Calculated properties

AgAuCs4Cu2 [Pmm2]; HSE06 (remark: doubtful: it relaxed to a cell whose proportions differ from the given one's by over 8%); ΔH_mix relative to Cs4Au3Ag (Pmm2) and Cs4Cu3Ag (Pmm2) -9.386 meV/atom
TaRhNi2 [I4/mmm]; r2SCAN (remark: doubtful: the average over energy may be far from the value at the Fermi level itself, and can even change the other way); density of states N(E) averaged over approximately E_F ± 0.2 eV 0.764 states/eV per atom
NaAlSe2 [I-42d]; evGW@r2SCAN; calculated E_g^dir 4.864 eV
AuTaZn2 [Fm-3m]; rSCAN; calculated electronic band gap 0.00 eV
SnGeS4 [I-4], +3% biaxial strain in the (100) plane; HSE06; calculated electronic band gap 3.29 eV
Ag2SbSn [Fm-3m]; MS-PBEl; mean atomic volume 22.0 A^3/atom
Ti2N [Pmmn]; PBEsol; bulk elastic modulus 179 GPa
Al5BN6 [P31m], +1% strain applied along the [0001] axis; HSE06+BSE; n(589 nm) with excitonic effects 2.166
CdInPS [R3m]; PBEsol on HSE06 bands+SOC (remark: doubtful); μ_n (directional avg., T = 300 K) 1209 cm²/(V s); μ_e,ab (300 K) 1226 cm²/(V s); 300 K electron mobility along the crystallographic c-axis 1173 cm²/(V s); electron mobility parallel to the applied stress at room temperature 1173 cm²/(V s); electron mobility μ_e at room temperature averaged over directions normal to the stress axis 1226 cm²/(V s); p-type carrier mobility at room temperature (orientational average) 99.50 cm²/(V s)
YTaO4 [P4/nbm]; HSE06; calculated electronic band gap 5.93 eV; vs experimental value: YTaO4 (P2/c): optical gap = 5.1 eV (at an unstated temperature, from absorption and luminescence, on a powder)
CdHg3Zn2Se6 [P3m1]; Stillinger-Weber (force field); elastic constant C44 18.68 GPa; VRH Poisson's ratio 0.322; v_L (polycrystal) 3.541 km/s; polycrystalline transverse sound velocity 1.816 km/s; Debye temperature Θ_D from the average sound velocity 204.1 K
Li3Tl [Fm-3m]; PET-OMAD-S (machine-learned potential) (remark: without LO-TO splitting); ω_max(Γ) 344 1/cm
aluminum monotelluride [R-3m], starting from the R-3m structure; rev-vdW-DF2 (remark: without LO-TO splitting); ω_max(Γ) 430 1/cm
Ga5InP5Sb [P3m1]; PET-OMat-S (machine-learned potential); bulk elastic modulus 64 GPa
Be3Mg2CdSe6 [C2]; PET-MAD-S 1.6 (machine-learned potential); mean atomic volume 21.8 A^3/atom
Cu3In2Ni [P-3m1], +2.4% biaxial strain in (10-10), no Poisson relaxation; r2SCAN; mean distance to the closest neighbouring atom 2.630 Å; shortest In–X distance (X in the first shell) 2.632 Å; longest In–X distance (X = first-shell neighbor) 3.238 Å
InN4Sc2Y [P4/mmm]; r2SCAN; calculated E_g^dir 0.809 eV
CsF6Rb2Sb [R3]; optB86b-vdW; E_f -2.76 eV atom⁻¹
ScAg3As2O8 [C2/m], at 4 GPa; HSE06; mean atomic volume 13.0 A^3/atom
CGeSi [Imm2]; HSE06 (remark: without LO-TO splitting); ω_max(Γ) 710 1/cm
Ba4MgIn [P4/mmm]; LDA (remark: doubtful); density of states N(E) averaged over approximately E_F ± 0.2 eV 0.851 states/eV per atom
Cs2GaInSe4 [C2]; PBEsol; bulk elastic modulus 13 GPa
Cd2MgSSeTe [Cm], +1% biaxial strain parallel to (001); r2SCAN; mean atomic volume 29.0 A^3/atom
K2TaNbO6 [Imm2], +2% biaxial strain in the (010) plane, other dimensions held; r2SCAN; minimum optical phonon frequency ω_min at the Γ point (imaginary modes negative) 110.4 1/cm; average high-frequency dielectric constant 4.599; n_avg (long-wavelength limit, mean over directions) 2.144; vs experimental value: KTa0.5Nb0.5O3 (alloy): refractive index = 2.275 (film, at 488 nm)
Li2AlIrO4 [P2/m]; r2SCAN+SOC; mean atomic volume 8.9 A^3/atom
InAlN2 [R-3m], at 3 GPa; PET-OMat-S (machine-learned potential); mean atomic volume 10.5 A^3/atom
lithium indium telluride [P-3m1]; HSE06 (remark: without LO-TO splitting); ω_max(Γ) 241 1/cm
Fe2Mn3 [P4/mmm]; r2SCAN (remark: doubtful: it relaxed to a cell whose proportions differ from the given one's by over 8%); E_f 0.14 eV atom⁻¹
BeSeTeZn [R3m], +1.5% strain applied along the [1-100] axis; PBEsol; ε(0) 9.6
cubic boron arsenide [F-43m]; PBEsol; maximum phonon frequency at Γ (simulation cell) 729.5 1/cm
Br6F3Lu2Y [C2/m], +0.5% strain applied along the [001] axis; optB88-vdW; calculated electronic band gap 3.35 eV
As2NiPdZn2 [P-4m2]; r2SCAN; calculated density 7.678 g/cm3; mean distance to the closest neighbouring atom 2.448 Å; mean nearest-neighbour (NN) distance of nickel for a coordination number of 8 2.428 Å; mean nearest-neighbour (NN) distance of palladium for a coordination number of 8 2.584 Å